Simulation summary

With evGW0@r2SCAN, we obtain for CaGeBr6 (space group Fm-3m) a calculated bandgap of 2.39 eV.
With WC, we obtain for T′-lanthanum copper oxide (space group I4/mmm) a calculated bandgap of 0.00 eV.
With HSE06+D3, we obtain for Sb2Se2Te (space group R-3m) a calculated bandgap of 0.82 eV.
With B3PW91, we obtain for Pb2Cd4Se3Te3 (space group Cm) (at 4.5 GPa) a calculated bandgap of 1.48 eV.
With HISS, we obtain for InAl2Fe9 (space group P-3m1) a calculated bandgap of 0.00 eV.
With HSE06, we obtain for CdLiAgSiSe4 (space group I-4) a calculated bandgap of 2.11 eV.
Calculations on Al2CdTe4 (space group P-42m) (at the lattice parameters of ZnAl2Te4) with SCAN0 yield a calculated bandgap of 3.05 eV.
With HSE06, we obtain for 2H-CuAlO2 (space group P63/mmc) (+1.5% biaxial strain in the (10-10) plane, other dimensions held) a calculated bandgap of 3.28 eV.
With HSE06+D3, we obtain for ordered BeBr1.5I0.5 (space group Cm) a calculated bandgap of 6.12 eV.
Calculations on Cd2Ca5 (space group C2/c) with LDA yield a calculated bandgap of 0.00 eV.
Calculations on Sc2Sr2O5 (space group P4/mmm) with MS2 yield a calculated bandgap of 2.21 eV.
Calculations on zinc tin diphosphide (space group Aem2) with r²SCAN yield a calculated bandgap of 0.85 eV. Experimentally, ZnSnP2 (chalcopyrite, I-42d) has a band gap of 1.6 eV (direct, approximate value).
Calculations on C7H4Br2Se (space group P21/m) with DD-RSH-CAM yield a calculated bandgap of 2.48 eV.
With HSE06, we obtain for GaAlCu3NiHf2 (space group P3m1) (pressure: 7.5 GPa) a calculated bandgap of 0.00 eV.
Calculations on C7H3F2As (space group P2_1/m) with HSE12s yield a calculated bandgap of 2.95 eV.
Calculations on ordered Ga0.5Al0.5BAs2 (space group P1) with HSE06 yield a calculated bandgap of 1.21 eV.
With TASK, we obtain for Pb4H6Cl10Si4 (space group P-1) (-3.6% uniaxial strain along [100]) a calculated bandgap of 2.75 eV.
With LDA, we obtain for Al2B3N5 (space group I-4m2) a calculated bandgap of 2.46 eV.
With PBE0, we obtain for MoMgCa2O6 (space group C2/m) a calculated bandgap of 4.48 eV.
Calculations on ScYLi2Te4 (space group Imma) with MN12-SX yield a calculated bandgap of 1.67 eV.
Calculations on TlPbI3 (space group Cmcm) (+2.4% biaxial strain in the (001) plane) with HSE06@PBE yield a calculated bandgap of 2.73 eV. When unstrained TlPbI3 (Cmcm) is measured, the band gap is 2.23 eV (powder, 295 K, diffuse reflectance).
Calculations on MoAs2 (space group C2/m) (+3.6% biaxial strain in the (001) plane, other dimensions held) with HSE06 yield a calculated bandgap of 0.00 eV. Experiment gives unstrained MoAs2 (C2/m) a band gap of 0 eV (a metal, no gap).
With GW (G0W0 from PBE), we obtain for C40 chromium disilicide (under uniaxial strain of +1% in the [0001] direction) a calculated bandgap of 0.52 eV. Experiment gives unstrained CrSi2 (hexagonal C40, P6222) a band gap of 0.4 eV (quoted from earlier experiments).
Calculations on Co4HfSc3 (space group Pmmm) ((100)-layered antiferromagnetic order) with r²SCAN yield a calculated bandgap of 0.00 eV.
Calculations on Sr3Mg2P4 (space group C2/m) with HSE06 yield a calculated bandgap of 0.48 eV.
With rVV10+SOC, we obtain for Pd8Y3La3 (space group R3) a calculated bandgap of 0.00 eV.
Calculations on AuPd5Sb (space group P4/mmm) with WC yield a calculated bandgap of 0.00 eV.
With rVV10, we obtain for C6H9N3S2 (space group P2_1) (pressure: 0.5 GPa) a calculated bandgap of 1.71 eV.
Calculations on GeCN2 (space group P63/mmc) with r²SCAN yield a calculated bandgap of 0.36 eV.
With rSCAN, we obtain for Zn2CdTe3 (space group P3m1) a calculated bandgap of 1.40 eV.
Calculations on ordered CsAl0.5Ga0.5C2O6 (space group P-1) (under uniaxial strain of +2% in the [100] direction) with HSE06 yield a calculated bandgap of 6.10 eV.
Calculations on ZnMnSrAs (space group P4/nmm) (at the lattice parameters of SrMnZnP) with HISS yield a calculated bandgap of 0.00 eV.